First-principles data

MgTa2O6 (P42/mnm), +1.6% uniaxial strain along [110] by rMS-RPBEl → volume 12 Å³/atom; vs experiment: unstrained MgTa2O6 (P42/mnm): volume 11.38 Å³/atom (diffraction)
SrSiN₂ (I-42d, #122), lattice parameters set to SrGeN₂ values by GW (G0W0@HSE06) → computed E_gap 4.8 eV; vs experiment: unstrained SrSiN2 (P21/c): optical gap 4.2 eV (roughly, at an unstated temperature)
NaLi₂TaO₄ (C2/m, #12) by DFT-HSE06 (remark: doubtful: it includes the strain energy of another functional's geometry) → mixing energy relative to Li₃TaO₄ and Na₃TaO₄ in the C2/m structure 22.36 meV atom⁻¹
MgZnGeO₄ (Imma, #74) by rigid-ion Morse (force field) → bulk elastic modulus 173 GPa
LaSbO₄ (I4₁/a, #88) by SevenNet-l3i5+D3(BJ) (machine-learned potential) (remark: without LO-TO splitting) → highest phonon wavenumber at q = 0 (without LO–TO splitting) 701 cm-1
2H-NbS₂ (P6₃/mmc, #194), [1-100]–[0001] shear strain: +4.5% by rVV10 → lowest zone-center optical phonon frequency (negative if imaginary) 27.22 cm-1
LaPdGa3 (I4mm) by DFT-HSE06 → computed E_gap 0.0 eV
TiMo3Si2C6 (P3m1), +1.5% uniaxial strain along [0001] by r2SCAN-L → DOS near EF (about ±0.4 eV) 0.443 states/eV per atom, strain energy per atom 2.622 meV atom⁻¹, uniaxial stress (tension positive) 4.577 GPa
Ca₂AlGaTa₂O₁₀ (C2, #5) by WC → me* 0.93 m_0
Zn₂SiO₄ (I-42m, #121), under uniaxial strain of -0.5% in the [001] direction by rigid-ion Morse (force field) → strain energy per atom 0.029 meV atom⁻¹, uniaxial stress (tension positive) -0.152 GPa
Ga₃Al₂P₂Sb₃ (R3m, #160) by DFT-r2SCAN → crystallographic density Dx 4.527 g/cm^3, average nearest-neighbor distance ⟨dNN⟩ 2.482 Å, length of lattice vector a 4.147 Å, lattice parameter c 51.02 Å, ⟨d⟩ from the Sb site to its 4 NNs 2.605 Å
ordered CdS₀.₇₅Te₀.₂₅ (Cm, #8) by PBEsol+SOC → computed minimum direct band gap 0.213 eV
PbBiO₂F (P2₁/m, #11), +1.5% strain along the [001] axis, no transverse cell relaxation by HSE06+BSE → 589 nm refractive index with excitonic contributions included 2.411
CaB2HfO6 (R-3c), -1.2% biaxial strain in the (0001) plane by DFT-r2SCAN → lowest zone-center optical phonon frequency (negative if imaginary) 49.87 cm-1, mean high-frequency relative permittivity 3.179, directionally averaged long-wavelength refractive index 1.783, double refraction (ne − no) -0.106
Sr₂ZnO₃ (Pnma, #62), biaxially strained by -1% in the (100) plane by DFT-PBEsol → lowest zone-center optical phonon frequency (negative if imaginary) 53.93 cm-1, mean high-frequency relative permittivity 4.171, directionally averaged long-wavelength refractive index 2.042
Ga₃AlPAs₃ (Amm2, #38) by DFT-HSE06 → formation energy -0.5 eV/atom
orthorhombic perovskite LaGaO₃, [100]–[010] shear strain: +1.2% by DFT-PBEsol → strain energy per atom 0.504 meV atom⁻¹, σ_shear 1.147 GPa
Ta₂W₂CN₃ (Pm, #6) by DFT-r2SCAN → volume 11 Å³/atom
MnFeNiGa (F-43m, #216), under an applied pressure of 2.5 GPa by MACE-MPA-0 (machine-learned potential) (remark: without LO-TO splitting) → highest phonon wavenumber at q = 0 (without LO–TO splitting) 241 cm-1
TiNbW₂N₄ (Pmm2, #25) by MACE-MPA-0 (machine-learned potential) → lowest zone-center optical phonon frequency (negative if imaginary) 93.76 cm-1
HfTe (I41md) by sX-LDA → computed E_gap 0.0 eV
NiPt₂Cu₂Ga (P2/m, #10) by DFT-HSE06 → computed E_gap 0.0 eV
GaAl₃As₃Sb (Cm, #8) by DFT-PBEsol → lowest zone-center optical phonon frequency (negative if imaginary) 53.60 cm-1
Rb₄RuO₄ (C2/m, #12), [100]–[010] shear strain: +1.12% by DFT-PBEsol → total magnetic moment per atom 0.2 μB/atom